Simulation summary

| crystal | symmetry | case | expt. | functional | remark | result |
|---|---|---|---|---|---|---|
| monoclinic In₂Ga₃As₄Sb | Cm, #8 | - | - | DFT (PBEsol) | - | lowest q = 0 optical phonon frequency ν_opt (minus sign if imaginary) 47.59 cm⁻¹ |
| rhombohedral ordered Hg₀.₅Zn₀.₅Te(112̄0) slab | R3m, #160 | 6.7 Å film | - | PBE+D3(BJ) | - | conduction band minimum below the vacuum level 3.87 eV |
| titanium tribromide | - | 2D sheet | - | r2SCAN meta-GGA | doubtful | N(E) within ~0.4 eV of EF 0.382 states/eV per atom; spin polarization near the Fermi level 99.80 % |
| α-quartz germanium dioxide | - | - | a = 4.987, c = 5.652 Å (α-quartz type, 299 K), density = 4.28 g/cm³ (hexagonal quartz-like) | DFT (PBEsol) | - | a 4.987 Å; c-axis lattice parameter 5.691 Å; theoretical density 4.251 g/cm^3; average nearest-neighbour interatomic distance 1.752 Å; minimum atomic pair distance r_min 1.752 Å |
| B2 MnPd | Pm3̄m, #221 | neutral Mn antisite on the Pd site (Mn_Pd), 32-atom cell, Pd-rich | - | MACE-MPA-0 (machine-learned potential) | - | formation energy E_f 1.98 eV |
| rock-salt CsCl | Fm-3m | - | CsCl (Pm-3m): band gap = 8.3 eV | HSE06 hybrid DFT | - | calculated band gap 6.12 eV |
| AgBiS2 | R-3m | (11-20) surface, 4.0 Å film | - | DFT-LDA | - | surface energy per unit area 0.47 J/m2 |
| orthorhombic YGaScInN₄ | Pmm2, #25 | - | - | SevenNet-0 (machine-learned potential) | - | frequency of the highest optical mode at Γ in the computed cell 522.8 cm⁻¹ |
| cubic SrPbTi₂O₆ | Fm3̄m, #225 | - | - | r2SCAN meta-GGA | doubtful | direction-averaged hole mass mh (harmonic mean) 1.393 m_e |
| wurtzite gallium arsenide(101̄0) slab | P6₃mc, #186 | 3.5 Å film | bulk GaAs (zincblende, F-43m): band gap = 1.42 eV (300 K, spectroscopic ellipsometry) | HSE06@PBE | - | calculated minimum direct energy gap 2.544 eV |
| orthorhombic CoNi₃B₂ | Fmm2, #42 | - | - | PET-OMat-S (machine-learned potential) | - | arithmetic mean of the Voigt and Reuss shear moduli 100.9 GPa; VRH Young's modulus 267.6 GPa |
| monoclinic BaAg₂HfO₄ | C2/m, #12 | - | - | MACE-MPA-0 (machine-learned potential) | - | lowest q = 0 optical phonon frequency ν_opt (minus sign if imaginary) 53.17 cm⁻¹ |
| YCoC2 | Amm2 | (010) surface, 9.0 Å film | - | revPBE | - | work function 3.96 eV |
| BiSb3Te6 | Pm | sheet, 2 layers | - | PBEsol+D3 | - | conduction band minimum below the vacuum level 4.37 eV |
| tetragonal In₂GaAlSb₄ | P4̄2m, #111 | - | - | DFT (PBE) | doubtful | arithmetic mean of the Voigt and Reuss shear moduli 18.97 GPa; VRH Young's modulus 49.40 GPa; second-order elastic constant C11 58.91 GPa; second-order elastic constant C12 34.94 GPa; second-order elastic constant C13 30.61 GPa; second-order elastic constant C33 63.55 GPa |
| TaSi4C5 | R3m | - | - | DFT (PBEsol) | - | a 3.126 Å; c-axis lattice parameter 39.23 Å |
| rhombohedral Li₂TaNbO₆ | R3, #146 | neutral Ta vacancy (V_Ta), 40-atom cell | - | DFT (PBE) | - | average outward movement of the atoms coordinating the defect site 0.306 Å; greatest distance moved by any host atom 0.681 Å |
| trigonal MgZn₂Cd₃O₆ | P3m1, #156 | - | - | MACE-MPA-0 (machine-learned potential) | - | E_form -1.51 eV atom⁻¹ |
| orthorhombic FeNi₂(110) slab | Pmmm, #47 | 6.0 Å film | - | DFT (PBEsol) | - | net magnetization 1.37 μB per atom |
| rutile-type rhodium dioxide(100) slab | - | 4.5 Å film | - | DFT (PBE) | - | N(E) within ~0.2 eV of EF 1.064 states/eV per atom |
| alpha-lanthanum dicarbide(001) slab | - | 9.8 Å film | - | DFT (PBEsol) | - | N(E) within ~0.2 eV of EF 0.399 states/eV per atom |
| trigonal La₃YO₆ | P3m1, #156 | Cl replacing O (Cl_O) (site 3 of 6), 1 in 18 | - | WC | doubtful: it includes the strain energy of another functional's geometry | substitution energy E_sub 3.24 eV |
| monoclinic Sr₃Zn₄Sb₄ | C2/m, #12 | neutral Sr vacancy (V_Sr) (17-fold site), 33-atom cell | - | DFT (PBEsol) | - | N(E) within ~0.4 eV of EF 0.346 states/eV per atom |
| trigonal Mg₄AsCl₅ | P31m, #157 | Te replacing Cl (Te_Cl) (site 2 of 2), 1 in 15 | - | DFT (PBEsol) | - | a 7.600 Å; c-axis lattice parameter 5.152 Å; ⟨dNN⟩ (dopant site, 3-fold coordination) 2.744 Å; relative change in volume per atom 3.524 % |
| orthorhombic ordered Sc₀.₅Al₀.₅N | Pmmm, #47 | neutral Sc vacancy (V_Sc), under +1.6% of biaxial strain in the (100) plane ({110} on the underlying cubic axes), 64-atom cell, from the pure elements | - | SevenNet-0 (machine-learned potential) | - | formation energy E_f 6.29 eV |
| CoPt | - | slab model of the (110) surface, about 11 Å thick, with Si for the outermost Pt | - | DFT (PBEsol) | doubtful | spin polarization near the Fermi level -57.23 % |
| trigonal HfSiC₂ | P3m1, #156 | P replacing C (P_C) (next to 1 Si), 1 in 16 | - | PET-OMat-S (machine-learned potential) | - | substitution energy E_sub 1.44 eV |
| rhombohedral Ti₂Te₂P | R3̄m, #166 | 2D sheet, 3 layers | - | r²SCAN+rVV10 | - | work function 5.06 eV |
| TiSi | Cmmm | (010) surface, 6.3 Å film | - | DFT (PBE) | - | N(E) within ~0.2 eV of EF 0.753 states/eV per atom |
| 1T-TiTe2 | P-3m1 | sheet, 1 layer | - | r²SCAN+D3(BJ) | - | cleaving energy 0.42 J/m2 |
| trigonal TaTiNb₂C₂ | P3m1, #156 | W replacing Ti (W_Ti) (site 1 of 2), 16.7% W | - | DFT (PBE) | - | N(E) within ~0.4 eV of EF 0.534 states/eV per atom |
| ZnCl2 | P42/nmc | sheet, 2 layers | - | HSE06@PBE | - | calculated minimum direct energy gap 5.516 eV |